First-principles data

According to optB88-vdW, hexagonal NbSi2 has a lattice constant a of 4.840 Å and a lattice constant c of 6.627 Å. Experiment gives it a = 4.785, c = 6.576 Å (CrSi2 type (C40), X-ray diffraction).
According to rev-vdW-DF2, PbSiO3 [P2/c] has a lattice constant a of 11.239 Å, a lattice constant b of 7.068 Å, a lattice constant c of 13.044 Å and a cell angle β of 119.45 degrees. Measurements on it find a = 11.195, b = 7.037 Å (single crystal, single-crystal X-ray diffraction, on the paper's own axes).
According to r2SCANh, Cs3Sb2Br9 [P-3m1] has a lattice constant a of 7.976 Å and a lattice constant c of 9.784 Å. In experiments on it, a = 7.902, c = 9.712 Å (layered vacancy-ordered perovskite, 300 K, powder XRD).
At the vdW-DF-cx level, hauerite (MnS2) [Pa-3] shows a lattice constant a of 5.468 Å. Experimentally, MnS2 (Pa-3) has a = 6.102 Å (pyrite, 293 K).
At the revPBE level, TaNi3 [P21/m] shows a lattice constant a of 4.571 Å, a lattice constant b of 5.155 Å, a lattice constant c of 8.700 Å and a cell angle β of 100.82 degrees. As measured, TaNi3 (P21/m) has a = 4.532, b = 5.125, c = 8.632 Å (quoted cell, on the paper's own axes).
At the revPBE level, GdAg2 [I4/mmm] shows a lattice constant a of 3.816 Å and a lattice constant c of 9.506 Å. In the lab, it shows a = 3.728, c = 9.296 Å (MoSi2 type, X-ray diffraction).
At the vdW-DF-cx level, Rb2CuCl4 [Cmce] shows a lattice constant a of 15.688 Å, a lattice constant b of 7.022 Å and a lattice constant c of 7.022 Å. Experiment gives Rb2CuCl4 (Cmce) a = 15.54 Å (295 K, neutron powder diffraction, on the paper's own axes).
According to revPBE+D3, TmAu2 [I4/mmm] has a lattice constant a of 3.624 Å and a lattice constant c of 8.891 Å. In experiments on it, a = 3.644, c = 8.896 Å (diffraction).
According to BEEF-vdW, Ti2AlC MAX phase has a lattice constant a of 3.063 Å and a lattice constant c of 13.720 Å. Experiment gives it a = 3.058, c = 13.649 Å (polycrystal).
At the r2SCAN+D4 level, magnetoplumbite-type SrFe12O19 shows a lattice constant a of 5.848 Å and a lattice constant c of 22.918 Å. When SrFe12O19 (P63/mmc) is measured, a = 5.86, c = 23 Å (magnetoplumbite).
At the SCAN level, Ba4Ge3S9Cl2 [P63] shows a lattice constant a of 9.868 Å and a lattice constant c of 12.131 Å. As measured, Ba4Ge3S9Cl2 (P63) has a = 9.82, c = 12.054 Å (hexagonal).
At the PBE0 level, Tl2Te [C2/c] shows a lattice constant a of 16.079 Å, a lattice constant b of 9.119 Å, a lattice constant c of 32.056 Å and a cell angle β of 99.03 degrees.
According to revPBE, double hexagonal close-packed La has a lattice constant a of 3.813 Å and a lattice constant c of 12.244 Å. As measured, it has a = 3.754 Å (α hcp, 298 K).
According to revTPSS, γ-Ge3N4 [Fd-3m] has a lattice constant a of 8.266 Å. When it is measured, a = 8.213 Å (powder, X-ray diffraction).
According to HSEsol, A15 Mo3Al has a lattice constant a of 4.890 Å. As measured, it has a = 4.95 Å (A15).
At the HSEsol level, Tl4Ta2S11 [P-1] shows a lattice constant a of 7.853 Å, a lattice constant b of 8.918 Å, a lattice constant c of 13.121 Å, a cell angle α of 72.57 degrees, a cell angle β of 89.03 degrees and a cell angle γ of 85.20 degrees.
At the r2SCANh level, kesterite-type Cu2ZnGeS4 shows a lattice constant a of 5.312 Å and a lattice constant c of 10.509 Å. When it is measured, a = 5.342, c = 10.51 Å (X-ray diffraction).
At the AM05 level, alpha-BiB3O6 [C2] (remark: it relaxed far from the starting structure) shows a lattice constant a of 6.853 Å, a lattice constant b of 5.524 Å, a lattice constant c of 6.642 Å and a cell angle β of 104.98 degrees. In the lab, BiB3O6 (C2) shows a = 7.12, b = 4.995, c = 6.508 Å (four-circle X-ray diffraction, on the paper's own axes).
According to r2SCAN, Na3Sn2ClF6 [R-3c] has a lattice constant a of 5.722 Å and a lattice constant c of 42.993 Å. As measured, Na3Sn2ClF6 (R-3c) has a = 5.741, c = 43.503 Å (296 K, X-ray diffraction).
At the PBE+U level, rock-salt TmTe (4f electrons in the valence) shows a lattice constant a of 6.408 Å. Experiment gives it a = 6.354 Å (rocksalt).
According to AM05, NaCl-type TmAs has a lattice constant a of 5.657 Å. In the lab, TmAs (Fm-3m) shows a = 5.711 Å (NaCl type).
At the r2SCAN0 level, C15 ScNi2 shows a lattice constant a of 6.911 Å. Experiment gives it a = 6.906 Å (diffraction).
According to revPBE+D3, orthoferrite SmFeO3 [Pnma] has a lattice constant a of 5.667 Å, a lattice constant b of 7.695 Å and a lattice constant c of 5.366 Å. Experimentally, it has a = 5.591, b = 7.711, c = 5.402 Å (295 K, powder XRD, on the paper's own axes).
At the B3LYP level, TiCl4 [P21/c] (remark: it relaxed far from the starting structure) shows a lattice constant a of 16.236 Å, a lattice constant b of 10.707 Å, a lattice constant c of 16.261 Å and a cell angle β of 102.09 degrees.
At the revPBE+D3 level, AlSb [F-43m] shows a lattice constant a of 6.118 Å. Experimentally, it has a = 6.14 Å (cubic).
According to r2SCAN+D3, CrB-type ScSi has a lattice constant a of 3.967 Å, a lattice constant b of 9.837 Å and a lattice constant c of 3.644 Å. When it is measured, a = 3.988, b = 9.882, c = 3.659 Å (powder, experimental cell quoted from ICSD 42946, on the paper's own axes).
At the vdW-DF-cx level, Na2SrGeS4 [R3c] shows a lattice constant a of 23.540 Å and a lattice constant c of 6.926 Å. Measurements on Na2SrGeS4 (R3c) find a = 23.543, c = 6.946 Å (296 K, diffraction).
According to OFR2, LuNiSi3 [Cmmm] has a lattice constant a of 3.876 Å, a lattice constant b of 20.691 Å and a lattice constant c of 3.868 Å.
According to r2SCAN, D024 TiPd3 [P63/mmc] has a lattice constant a of 5.520 Å and a lattice constant c of 9.020 Å. Measurements on it find a = 5.489, c = 8.964 Å (DO24).
At the vdW-DF2 level, Tl2O [R-3m] shows a lattice constant a of 3.753 Å and a lattice constant c of 40.727 Å. When Tl2O (R-3m) is measured, a = 3.516, c = 37.67 Å (trigonal).
According to PBE+D3, 7M-Ca2Ta2O7 has a lattice constant a of 12.745 Å, a lattice constant b of 7.394 Å, a lattice constant c of 42.533 Å and a cell angle β of 95.66 degrees.
At the r2SCANh level, Bi4O3(BO3)2 [P21/c] shows a lattice constant a of 11.104 Å, a lattice constant b of 6.640 Å, a lattice constant c of 11.050 Å and a cell angle β of 91.01 degrees.